Calculated properties

## La3SiN in Pnma
r2SCAN, from the optical spectrum results
free-carrier plasma energy: 2.21 eV

## Ti2NbPd in P4/mmm
r2SCAN+rVV10, from the optical spectrum results
free-carrier plasma energy: 5.11 eV

## V<sub>5</sub>Cr in No. 65
r2SCAN+rVV10, from the optical spectrum results
free-carrier plasma energy: 6.40 eV

## Tc2Al in I4/mmm
r2SCAN, from the optical spectrum results
free-carrier plasma energy: 4.95 eV

## Nb<sub>2</sub>FeCo<sub>3</sub> in No. 194
r2SCAN, from the optical spectrum results
free-carrier plasma energy: 1.96 eV

## Ta<sub>5</sub>Mo<sub>4</sub>Fe in No. 166, wavelength: 633, thickness: 10
r2SCAN, from the optical spectrum results
free-carrier plasma energy: 4.91 eV

## NiCuAl in No. 63
r2SCAN, from the optical spectrum results
free-carrier plasma energy: 6.19 eV

## Ti<sub>5</sub>CoSb<sub>2</sub> in No. 140
r2SCAN, from the optical spectrum results
free-carrier plasma energy: 2.18 eV

## Y<sub>3</sub>Bi<sub>2</sub>Te in No. 71, wavelength: 1310, thickness: 10
r2SCAN+rVV10, from the optical spectrum results
free-carrier plasma energy: 3.81 eV

## Cu3K2S5U in Cmcm
r2SCAN+rVV10, from the optical spectrum results
free-carrier plasma energy: 1.17 eV

## Ir3Pt in R-3m
r2SCAN, from the optical spectrum results
free-carrier plasma energy: 8.25 eV

## Sc<sub>3</sub>CoSi<sub>3</sub> in No. 12
r2SCAN, from the optical spectrum results
free-carrier plasma energy: 1.84 eV

## Sc5P3 in P63/mcm
r2SCAN+rVV10, from the optical spectrum results
free-carrier plasma energy: 2.50 eV

## dihafnium sulfide (Hf<sub>2</sub>S) in No. 194
r2SCAN, from the optical spectrum results
free-carrier plasma energy: 2.99 eV

## La<sub>5</sub>CuBi<sub>3</sub> in No. 193
r2SCAN, from the optical spectrum results
free-carrier plasma energy: 2.30 eV

## CaZnSn in P63mc
r2SCAN, from the optical spectrum results
free-carrier plasma energy: 1.67 eV

## Na<sub>2</sub>PdP in No. 63, wavelength: 633, thickness: 10
PBEsol, from the optical spectrum results
free-carrier plasma energy: 2.88 eV

## Y<sub>2</sub>AsS in No. 166, wavelength: 633, thickness: 10
r2SCAN, from the optical spectrum results
free-carrier plasma energy: 5.00 eV

## La<sub>6</sub>Ir<sub>2</sub>O in No. 14
r2SCAN, from the optical spectrum results
free-carrier plasma energy: 1.62 eV

## Sr<sub>3</sub>CrS<sub>5</sub> in No. 193
r2SCAN, from the optical spectrum results
free-carrier plasma energy: 2.79 eV

## Co<sub>4</sub>Be<sub>3</sub>B in No. 123
r2SCAN, from the optical spectrum results
free-carrier plasma energy: 5.88 eV

## Ti5Si4 in P41212
r2SCAN, from the optical spectrum results
free-carrier plasma energy: 2.11 eV

## bcc molybdenum
r2SCAN, from the optical spectrum results
free-carrier plasma energy: 8.67 eV
measured: plasma energy 7.2 eV (295 K, Drude fit)

## Ti<sub>2</sub>TaSn in No. 63
r2SCAN, from the optical spectrum results
free-carrier plasma energy: 3.05 eV

## KBaGa in Cmcm
r2SCAN, from the optical spectrum results
free-carrier plasma energy: 1.98 eV

## MnFeAl in P63/mmc
r2SCAN+rVV10, from the optical spectrum results
free-carrier plasma energy: 5.16 eV

## Sc<sub>5</sub>TaC<sub>4</sub> in No. 12
r2SCAN, from the optical spectrum results
free-carrier plasma energy: 1.87 eV

## θ-copper dialuminide in No. 140
r2SCAN, from the optical spectrum results
free-carrier plasma energy: 8.72 eV

## SrPt<sub>6</sub>P<sub>2</sub> in No. 205, wavelength: 394, thickness: 10
r2SCAN, from the optical spectrum results
free-carrier plasma energy: 1.94 eV

## MgNiGe in No. 62
r2SCAN, from the optical spectrum results
free-carrier plasma energy: 4.61 eV

## Ho3Fe4Ge4 in Immm
r2SCAN, from the optical spectrum results
free-carrier plasma energy: 1.68 eV

## PrRu2Al10 in Cmcm
r2SCAN, from the optical spectrum results
free-carrier plasma energy: 2.23 eV